Simulation summary

Task: estimate the HSE06 result for NaTlSe2S (space group Cm).
Answer: m_e* 0.34 m_0

Q: What does BLYP give for MgMo2O4 (space group Fd-3m) (at 12 GPa)?
A: The DOS near E_F (about ±0.4 eV) is 0.485 states/eV per atom.

Task: estimate the r2SCAN result for w-BN (space group P63mc) (-1.2% uniaxial strain along [1-100]).
Answer: length of lattice vector a 2.525 Å, lattice parameter c 4.214 Å, calculated density 3.519 g/cc, mean nearest-neighbor separation 1.548 Å, shortest B nearest-neighbour distance 1.548 Å and largest B–ligand distance in the first coordination shell 1.578 Å
Measurements on unstrained BN (wurtzite (B4), P63mc) find a = 2.55, c = 4.215 Å (X-ray powder diffraction). Measurements on unstrained BN (wurtzite, P63mc) find a density of 3.49 g/cm³ (calculated from X-ray data).

Q: What does PET-MAD-S 1.6 (machine-learned potential) give for BeCd2S2Se (space group Imm2)?
A: The lowest zone-centre optic mode frequency (negative when imaginary) is 45.45 cm^-1.

Task: estimate the PBEsol result for ZrIr2Pd (space group P4/mmm).
Answer: intrinsic resistivity at 300 K 10.5 μΩ cm

Q: What does PBEsol give for KLiBe2As2 (space group P-3m1)?
A: The incompressibility is 40 GPa.

Q: What does r2SCAN give for NbPt3 (space group Pm-3m) (remark: without LO-TO splitting)?
A: The ω_max(Γ) is 164 cm^-1.

Task: estimate the PBEsol result for BaBeAsH (space group P3m1).
Answer: lowest zone-centre optic mode frequency (negative when imaginary) 129.2 cm^-1, average ε_∞ 9.797, long-wavelength index of refraction (isotropic average) 3.130 and n_e − n_o -0.175

Task: estimate the WC result for gallium niobate (GaNbO4) (space group I-4) (+2% uniaxial strain along [110]).
Answer: atomic volume 24.5 Å³ per atom
In experiments on unstrained GaNbO4 (C2), the volume is 12.59 Å³/atom (diffraction).

Q: What does WC give for Mg3BN3 (space group P4/mmm) (at 16 GPa)?
A: The calculated direct band gap is 0.387 eV.

Task: estimate the PBEsol result for Ti6Cu2RuZn3 (space group Cmmm).
Answer: enthalpy of formation -0.24 eV/atom

Task: estimate the PBEsol result for Cs4Au2PBi (space group Amm2).
Answer: directionally averaged hole effective mass (harmonic mean) 0.868 m_0, Voigt–Reuss–Hill shear modulus 4.86 GPa, Young's modulus E in the Hill approximation 13.23 GPa, Poisson's ratio (Voigt–Reuss–Hill average) 0.360 and longitudinal wave speed c_L in a polycrystal 1.868 km s⁻¹

Q: What does evGW0@r2SCAN give for Rb3NbSeTe3 (space group R3m) (-2.4% biaxial strain in the (0001) plane)?
A: The calculated direct band gap is 2.825 eV.

Task: estimate the LDA result for SrFI (space group P4/nmm).
Answer: enthalpy of formation -3.19 eV/atom

Q: What does PBEsol give for ordered Hf0.5Ti0.5O2 (space group I41md)?
A: The calculated energy band gap is 2.41 eV.
As measured, Hf0.5Ti0.5O2 (orthorhombic, Pbcn) has an optical gap of 3.42 eV (film, as deposited, indirect allowed transition, XPS Hf:Ti 0.48:0.52, optical absorption).

Task: estimate the PET-OMat-S (machine-learned potential) result for Fe5In (space group P-3m1).
Answer: incompressibility 125 GPa